Calculated properties

compound, symmetry, theory, mean atomic volume [A^3/atom], observed
V3Cr2Rh, P4/mmm, r²SCAN, 13, -
CsK2Mg2F7, I4/mmm, r²SCAN, 15, -
Al1 In1 S2, "C2/c, monoclinic", r2SCAN+rVV10, 24, -
F6 Li2 Pb1, "P3̄1m, trigonal", r²SCAN, 11, -
K₃VO₄·7H₂O, "P2₁, monoclinic", r²SCAN, 10, -
Fe1 O8 P2 Zn1, "P2₁/m, monoclinic", r2SCAN+U, 11, -
Au2 Ga9 In3, "Immm, orthorhombic", r²SCAN, 20, -
Ag2Au4Ga, Cmmm, r²SCAN, 18, -
L10 MnPd, "P4/mmm, tetragonal", r²SCAN, 15, volume = 14.84 Å³/atom (diffraction)
B2 Ca1 Co1 Ir1, "I4̄m2, tetragonal", r²SCAN, 14, -
Cu1 O8 Se2 Sr1, "P1̄, triclinic", r2SCAN+U, 13, -
Au4 Ba2 Ge1 Zn3, "P4̄m2, tetragonal", r²SCAN, 23, -